Calculations on TaSi<sub>3</sub>C<sub>2</sub>Ge<sub>2</sub> [P3m1, no. 156] with PET-MAD-S 1.6 (machine-learned potential) (remark: without LO-TO splitting) yield a highest zone-center phonon frequency of 834 cm⁻¹.
With DFT-PBEsol, we obtain for theta-alumina (-2% uniaxial strain along [001]) (remark: without LO-TO splitting) a highest zone-center phonon frequency of 843 cm⁻¹. As measured, unstrained Al2O3 (corundum, R-3c) has a highest zone-centre phonon of 751 cm⁻¹ (ceramic, Raman backscattering).
Calculations on tungstenite (tungsten disulfide) [P6<sub>3</sub>/mmc, no. 194] (-0.75% uniaxial strain along [11-20]) with GFN1-xTB (tight binding) (remark: doubtful: it relaxed to a cell whose proportions differ from the given one's by over 8%; without LO-TO splitting) yield a highest zone-center phonon frequency of 452 cm⁻¹. In the lab, unstrained WS2 (P63/mmc) shows a highest zone-centre phonon of 438.3 cm⁻¹ (powder, 300 K, infrared reflectance).
With SevenNet-0 (machine-learned potential), we obtain for Sn2SbTaO6 [Pmm2] (remark: without LO-TO splitting) a highest zone-center phonon frequency of 833 cm⁻¹.
Calculations on Mg<sub>2</sub>ZrGeO<sub>6</sub> [Pmm2, no. 25] with MACE-MPA-0+D3(BJ) (machine-learned potential) (remark: without LO-TO splitting) yield a highest zone-center phonon frequency of 738 cm⁻¹.
With SevenNet-0 (machine-learned potential), we obtain for D022 NbAl3 [I4/mmm] (+2.4% uniaxial strain along [001]) (remark: without LO-TO splitting) a highest zone-center phonon frequency of 321 cm⁻¹.
With MACE-MPA-0 (machine-learned potential), we obtain for ordered CdS0.25Se0.25Te0.5 [Pm] (1 GPa) (remark: without LO-TO splitting) a highest zone-center phonon frequency of 240 cm⁻¹.
With DFT-PBEsol, we obtain for TiSi [Cmmm] (+1.12% shear strain between [010] and [001]) (remark: without LO-TO splitting) a highest zone-center phonon frequency of 364 cm⁻¹.
Calculations on KLiGe<sub>2</sub> [Imm2, no. 44] with PET-MAD-S 1.6 (machine-learned potential) (remark: doubtful: it relaxed to a cell whose proportions differ from the given one's by over 8%; without LO-TO splitting) yield a highest zone-center phonon frequency of 348 cm⁻¹.
With DFT-r2SCAN, we obtain for hcp iridium (at 15 GPa) (remark: without LO-TO splitting) a highest zone-center phonon frequency of 221 cm⁻¹.
Calculations on In<sub>3</sub>GaSe<sub>2</sub>S<sub>2</sub> [R3m, no. 160] with MACE-MPA-0+D3(BJ) (machine-learned potential) (remark: without LO-TO splitting) yield a highest zone-center phonon frequency of 287 cm⁻¹.
Calculations on cubic perovskite potassium tantalate with PET-OMat-S (machine-learned potential) (remark: without LO-TO splitting) yield a highest zone-center phonon frequency of 508 cm⁻¹. In experiments on KTaO3 (Pm-3m), the highest zone-centre phonon is 546 cm⁻¹ (single crystal, 300 K, hyper-Raman scattering).
Calculations on LiZnC<sub>12</sub> [P6/mmm, no. 191] with PET-MAD-S 1.6 (machine-learned potential) (remark: without LO-TO splitting) yield a highest zone-center phonon frequency of 1224 cm⁻¹.
With RPBE, we obtain for a sheet of NbSe2 (remark: without LO-TO splitting) a highest zone-center phonon frequency of 279 cm⁻¹.
Calculations on Nb<sub>2</sub>S<sub>3</sub>Se [P-6m2, no. 187] with GFN1-xTB (tight binding) (remark: without LO-TO splitting) yield a highest zone-center phonon frequency of 354 cm⁻¹.
With rigid-ion Morse (force field), we obtain for CoSc2SnO6 [P-6m2] (remark: without LO-TO splitting) a highest zone-center phonon frequency of 748 cm⁻¹.
With DFT-r2SCAN, we obtain for rock-salt cesium chloride [Fm-3m, no. 225] (at 2 GPa) (remark: without LO-TO splitting) a highest zone-center phonon frequency of 129 cm⁻¹. Experiment gives CsCl (Pm-3m) a highest zone-centre phonon of 101 cm⁻¹ (film, far-infrared transmission).
Calculations on AlB<sub>4</sub>N<sub>5</sub> [Cm, no. 8] with rev-vdW-DF2 (remark: without LO-TO splitting) yield a highest zone-center phonon frequency of 1457 cm⁻¹.
With PET-MAD-S 1.6 (machine-learned potential), we obtain for PbSi4C4Sn [P3m1] (remark: without LO-TO splitting) a highest zone-center phonon frequency of 889 cm⁻¹.
With PET-MAD-S 1.6 (machine-learned potential), we obtain for AlSn<sub>2</sub>VO<sub>8</sub> [I-4, no. 82] (remark: without LO-TO splitting) a highest zone-center phonon frequency of 811 cm⁻¹.
Calculations on Cu<sub>2</sub>SSe [P3m1, no. 156] with PET-OMat-S (machine-learned potential) (remark: without LO-TO splitting) yield a highest zone-center phonon frequency of 336 cm⁻¹.
With PET-MAD-S 1.6 (machine-learned potential), we obtain for Ga<sub>2</sub>AlN<sub>3</sub> [P3m1, no. 156] (remark: without LO-TO splitting) a highest zone-center phonon frequency of 762 cm⁻¹.
With DFT-r2SCAN, we obtain for ZrSi<sub>7</sub>C<sub>8</sub> [Pm, no. 6] (remark: without LO-TO splitting) a highest zone-center phonon frequency of 899 cm⁻¹.
With SevenNet-l3i5 (machine-learned potential), we obtain for SrPbHf<sub>2</sub>O<sub>6</sub> [I-42m, no. 121] (remark: without LO-TO splitting) a highest zone-center phonon frequency of 776 cm⁻¹.